## NaLiWO4 in I-4
PBEsol+U results
volume per atom: 16.1 Å^3/atom

## 1T-palladium diselenide
HSE06 hybrid DFT results
volume per atom: 20.3 Å^3/atom
lab value: PdSe2 (Pbca): volume = 21.20 Å³/atom (diffraction)

## LaYO3 in Imma, -1% biaxial strain in the (100) plane
PET-OMat-S (machine-learned potential) results
volume per atom: 15.5 Å^3/atom

## Sn2SiGe2 in R3m
r2SCAN meta-GGA results
volume per atom: 27.0 Å^3/atom

## CuIr2Hf in P4/mmm
PET-MAD-S 1.6 (machine-learned potential) results
volume per atom: 15.0 Å^3/atom

## 36H-carborundum, +1.5% uniaxial strain parallel to [0001]
r2SCAN+D4 results
volume per atom: 10.4 Å^3/atom
lab value: unstrained SiC (P3m1): volume = 10.33 Å³/atom (diffraction)

## zirconium monosulfide (ZrS) in P4/nmm
LAK results
volume per atom: 18.8 Å^3/atom
lab value: volume = 19.88 Å³/atom (diffraction)

## RuTi15 in Pm-3m
PET-OMat-S (machine-learned potential) results
volume per atom: 17.0 Å^3/atom

## Ir2MnGa in P4/mmm, parallel magnetic moments
DFT (PBEsol) results
volume per atom: 13.6 Å^3/atom

## Mg2Cd6S7Se in P3m1
SevenNet-0 (machine-learned potential) results
volume per atom: 25.9 Å^3/atom

## C17Fe5PdO16 in P-1
r2SCAN+rVV10 results
volume per atom: 14.0 Å^3/atom

## WHf2Se3Te3 in P3m1
rev-vdW-DF2 results
volume per atom: 25.5 Å^3/atom